When the neutral V_Ga defect (site 2 of 6) in ordered In0.125Ga0.75Al0.125P in P1 (pure-element reservoirs, 32-atom supercell) is calculated with r²SCAN, the formation energy is 3.08 eV. We ran r²SCAN on ScV3Ir12 in Im-3m and found that its density of states within about 0.4 eV of the Fermi level is 0.612 states/eV per atom and its energy of mixing from VIr3 and ScIr3 in the Pm-3m structure is -17.19 meV/atom. When the N_C defect in Si2C in I41/amd (1 out of 10) is calculated with LDA+SOC, the density of states within about 0.4 eV of the Fermi level is 0.277 states/eV per atom. When Ti2Al3 in I4/mmm is calculated with r²SCAN, the density of states within about 0.2 eV of the Fermi level is 0.783 states/eV per atom. When Fe3GaSi2 in P6/mmm is calculated with HSE06, the density of states within about 0.4 eV of the Fermi level is 0.240 states/eV per atom, the spin polarisation near the Fermi level is -25.51 % and the largest spin moment on one atom is 2.407 μB. When the neutral V_Si defect in LaCu2GeSi in I4mm (pure-element reservoirs, 25-atom supercell) is calculated with PBEsol, the formation energy is 2.56 eV. When a (010)-oriented surface of LaNbO4 in P2/c (17.0 Å thick film) is calculated with HSE06, the ionization potential is 7.82 eV. We ran MACE-MPA-0 (machine-learned potential) on Sc4Pd2AuIn in R-3m and found that its formation energy is -0.74 eV per atom. When the Hg_In defect (site 1 of 2) in In2PbBr6 in R3 (1 out of 8) is calculated with LDA (remark: doubtful: it includes the strain energy of another functional's geometry), the substitution energy is 1.74 eV. When Nb2Si in I4/mcm is calculated with RPA@r²SCAN, the formation energy is -0.59 eV per atom. When Ga5ScN6 in Pmm2 is calculated with HSE06, the volume is 11.9 Å³ per atom. We ran HSE06 on ordered In0.3Ga0.5Al0.2As0.2Sb0.8 in Pm (remark: doubtful: it includes the strain energy of another functional's geometry) and found that its energy of mixing from In4AlAsSb4 and Ga4AlAsSb4 in the R3m structure is 18.62 meV/atom. We ran HSE12+SOC on a (11-20)-oriented surface of ordered GeS0.4Se0.4Te0.2 in R3m (3.9 Å thick film) and found that its theoretical band gap is 1.73 eV. We ran r²SCAN+D3(BJ)-ATM on a (11-20)-oriented surface of ordered V2In0.5Al0.5C in P-6m2 (5.9 Å thick film) and found that its work function is 4.00 eV. We ran HSE06 on Cd substituting for Ag (4-fold site) in Ag6GeSO8 in I41/amd (1 in 12) (remark: doubtful: it includes the strain energy of another functional's geometry) and found that its substitution energy is -0.86 eV. We ran PET-MAD-S 1.6 (machine-learned potential) on a (110)-oriented surface of AuZn2Ga in P4/mmm (4.9 Å thick film) and found that its surface energy is 0.49 J/m². When Na2TiTeO6 in R3 is calculated with MACE-MPA-0 (machine-learned potential), the volume is 12.9 Å³ per atom. We ran r²SCAN on the neutral Ba_Sr defect in Ba3Sr2Sb3 in P63/mcm (32-atom supercell) and found that its mean outward shift of the defect site's first shell of neighbours is 0.033 Å and its largest shift of a host atom is 0.061 Å. We ran LDA on Mo4C3Si in Pmm2 and found that its density of states within about 0.4 eV of the Fermi level is 0.367 states/eV per atom. We ran r²SCAN+SOC on TaZn2 in P63/mmc and found that its density of states within about 0.4 eV of the Fermi level is 0.541 states/eV per atom. We ran r²SCAN on a (10-11)-oriented surface of Ag2Al3 in R-3m (5.1 Å thick film) and found that its work function is 4.30 eV. We ran HSEsol on a (100)-oriented surface of ordered Sn0.5Ge0.25Si0.25O2 in Imm2 (9.7 Å thick film) and found that its theoretical band gap is 3.09 eV. We ran r²SCAN on a (010)-oriented surface of CsNa2F3 in Immm (4.6 Å thick film) and found that its surface energy is 0.32 J/m². We ran MACE-MPA-0 (machine-learned potential) on IrNiSn4 in P4/mmm and found that its shear modulus (Hill average) is 27.51 GPa, its Young's modulus (Hill average) is 74.79 GPa, its elastic constant C11 is 121.8 GPa, its elastic constant C12 is 79.08 GPa, its elastic constant C13 is 63.95 GPa and its elastic constant C33 is 140.8 GPa. When the Ag_Pd defect in SrPdPO5 in C2/c (1 out of 4) is calculated with r²SCAN-L (remark: doubtful: a missing or small moment may come from starting with too little spin, or none), the density of states within about 0.4 eV of the Fermi level is 0.293 states/eV per atom. We ran SG4 on a (110)-oriented surface of Ag2PbBr4 in C2/m (8.5 Å thick film) (remark: doubtful: it includes the strain energy of another functional's geometry) and found that its surface energy is 0.07 J/m². When ordered In0.2Ga0.6Al0.2P0.6As0.4 in C222 is calculated with HSE06, the mean distance from Ga to its 4 nearest neighbours is 2.408 Å. When LaNi4In6 in I-42m is calculated with PBEsol, the density of states within about 0.4 eV of the Fermi level is 0.459 states/eV per atom, the shear modulus (Hill average) is 55.02 GPa, the Young's modulus (Hill average) is 138.9 GPa, the elastic constant C11 is 190.5 GPa, the elastic constant C12 is 40.48 GPa and the elastic constant C13 is 58.84 GPa. We ran PBEsol on the neutral V_Ca defect in Ca2YCu9 in C2/m (pure-element reservoirs, 36-atom supercell) and found that its formation energy is 1.12 eV. We ran r²SCAN+SOC on YAu2 in I4/mmm and found that its theoretical band gap is 0.00 eV. We ran r²SCAN on PdSe in R3m and found that its volume is 19.2 Å³ per atom. When PdSe (P42/mbc) is measured, the volume is 19.50 Å³/atom (153 K, diffraction). We ran r²SCAN+SOC on a (110)-oriented surface of Ti2TaMo3 in P4mm (4.4 Å thick film) (remark: doubtful: it includes the strain energy of another functional's geometry) and found that its surface energy is 2.51 J/m².